C32H16O6 (P21/c): calculated and measured properties

Volume
- experiment: 10.56 Å³/atom (diffraction)
- calculated, r²SCAN+D3(BJ): 9.977 Å³/atom
- calculated, rVV10: 9.997 Å³/atom
- calculated, PET-OMAD-S+D3(BJ) (machine-learned potential): 9.901 Å³/atom